Simulation summary

At the r2SCAN level, Cu2CdGeSTe3 in Cm, monoclinic shows a volume per atom of 26.2 Å³ per atom.
At the r²SCAN+rVV10 level, NbVNi2 intermetallic in Imma, orthorhombic shows a volume per atom of 13.0 Å³ per atom.
In experiments on unstrained ScNi5 (P6/mmm), the volume is 12.34 Å³/atom (diffraction). At the LDA level, ScNi5 intermetallic in F-43m, cubic (+0.8% (111) biaxial strain) shows a volume per atom of 11.6 Å³ per atom.
At the SOGGA11 level, ordered Sn0.4Ge0.6 in Imm2, orthorhombic shows a volume per atom of 27.5 Å³ per atom.
At the HSE06 level, ScTe2 in C2/m shows a volume per atom of 27.0 Å³ per atom.
At the HSE06 level, TiZnSi (titanium zinc silicide) in Cmcm, orthorhombic shows a volume per atom of 15.0 Å³ per atom.
According to r²SCAN+D3(BJ), SnPt2S2TeSe3 in Cm has a volume per atom of 22.8 Å³ per atom.
According to PBEsol, Pb2Sb2O4BrCl in Amm2, orthorhombic has a volume per atom of 18.9 Å³ per atom.
At the LDA level, Cs2SrS2O8 in R-3m, rhombohedral shows a volume per atom of 15.3 Å³ per atom.
According to PET-MAD-S 1.6 (machine-learned potential), Pd7Zn intermetallic in Fm-3m, cubic has a volume per atom of 14.7 Å³ per atom.
At the HSE06 level, La4Ru4Si3Ge in I4mm, tetragonal shows a volume per atom of 21.7 Å³ per atom.
At the PET-MAD-S 1.6 (machine-learned potential) level, GeSi5 in P3m1, trigonal (P = 1.5 GPa) shows a volume per atom of 20.2 Å³ per atom.
According to BEEF-vdW, MgAu2SiSe4 in I-42m has a volume per atom of 26.1 Å³ per atom.
According to HSE06, ZnCd3SSe2Te in Cm has a volume per atom of 27.9 Å³ per atom.
According to Stillinger-Weber (force field), CdZn3Hg2S5Se in Cm, monoclinic (+1.2% (001) biaxial strain) has a volume per atom of 23.0 Å³ per atom.
At the PET-OMAD-S (machine-learned potential) level, Ti6PdIn in Pm-3 shows a volume per atom of 16.4 Å³ per atom.
At the PBEsol level, Pd2Cu3In3 intermetallic in P-62m, hexagonal shows a volume per atom of 16.3 Å³ per atom.
At the optB88-vdW level, ordered Mg0.6Zn0.4Se in I-4m2, tetragonal (uniaxial strain ∥ [110]: +1%) shows a volume per atom of 25.5 Å³ per atom.
At the PBEsol level, Ca2In4S7O in R3m shows a volume per atom of 22.6 Å³ per atom.
At the SCAN+rVV10 level, LaAuZnP2 (lanthanum gold zinc phosphide) in P3m1, trigonal shows a volume per atom of 20.4 Å³ per atom.
According to HSE06+D3(BJ), HfZrTiS6 (hafnium zirconium titanium sulfide) in Cm, monoclinic has a volume per atom of 20.2 Å³ per atom.
At the HSE06 level, Ca6Bi3IBr2 in C2/m, monoclinic shows a volume per atom of 34.4 Å³ per atom.
At the MS0 level, MgHgO2 in R-3m (at 16 GPa) shows a volume per atom of 11.8 Å³ per atom.
According to PET-MAD-S 1.6 (machine-learned potential), InGa5PSb5 in P3m1, trigonal has a volume per atom of 28.4 Å³ per atom.
When unstrained CeCoGe3 (I4mm) is measured, the volume is 18.34 Å³/atom (diffraction). At the PBEsol level, CeCoGe3 (cerium cobalt germanide) in I4mm, tetragonal (uniaxial strain ∥ [100]: -0.5%) shows a volume per atom of 17.4 Å³ per atom.
At the PET-OMAD-S (machine-learned potential) level, BaGa in C2/m shows a volume per atom of 38.8 Å³ per atom.
According to r2SCAN, MnCo2Pd intermetallic in P4mm, tetragonal (P = 6 GPa) has a volume per atom of 12.4 Å³ per atom.
At the EAM (force field) level, Ti4CuAl3 intermetallic in P4/mmm, tetragonal shows a volume per atom of 16.7 Å³ per atom.
At the r²SCAN-L level, TiMnCoSn intermetallic in F-43m, cubic (+3% (001) biaxial strain) shows a volume per atom of 14.4 Å³ per atom.
According to r²SCAN+rVV10, Ca2ZnNi2 intermetallic in C2/m, monoclinic has a volume per atom of 18.6 Å³ per atom.
According to vdW-DF-C09, Cs2AgRhCl6 in Fm-3m has a volume per atom of 25.3 Å³ per atom.
In experiments on FeB2 (P6/mmm), the volume is 8.12 Å³/atom (diffraction). At the rVV10 level, FeB2 (iron boride) in P63/mmc, hexagonal shows a volume per atom of 7.7 Å³ per atom.